Calculated properties

compound; symmetry; case; functional; result; expt.
B4N3P; Cm; +0.75% biaxial strain in the (001) plane; DFT-PBEsol; "lowest Γ-point phonon frequency excluding acoustic modes (imaginary reported as negative) 290.4 cm^-1; relative permittivity εr (electronic contribution, averaged over directions) 6.744; direction-averaged n(0) 2.597"; -
CuAu-ordered AgInSe2; P-4m2; +1.5% biaxial strain in the (110) plane; DFT (LDA); V/N 26.6 Å³/atom; unstrained AgInSe2 (I-42d): volume 27.00 Å³/atom (diffraction)
SrPd2As2; I4/mmm; -; DFT (r2SCAN); lowest Γ-point phonon frequency excluding acoustic modes (imaginary reported as negative) 31.24 cm^-1; -
Ce3Tl; Pm-3m; +3% biaxial strain in the (001) plane; DFT-PBEsol; "electronic DOS in a window of about ±0.2 eV centered on the Fermi energy 3.368 states/eV per atom; average electron speed at the Fermi level 1.152 10⁵ m/s; spin polarization near the Fermi level 42.10 %; largest single-site spin moment (m_max) 0.703 μB; total energy per atom referenced to zero strain 8.123 meV atom⁻¹; mean biaxial stress (tension positive) 1.892 GPa"; -